We ran PBE on BaYAs (I4/mmm) (+1% (110) biaxial strain) and found that its average DOS within approximately ±0.2 eV of the Fermi level is 1.042 states/eV per atom, its energy difference ΔE with respect to the unstrained lattice is 2.058 meV atom⁻¹ and its direction-averaged in-plane stress σip (positive for tension) is 1.151 GPa. We ran HSE06@PBE on SnO2 (R32) and found that its computed VBM–CBM gap is 3.72 eV. Measurements on SnO2 (rutile, P42/mnm) find a band gap of 3.8 eV (powder, UV-vis-NIR diffuse reflectance).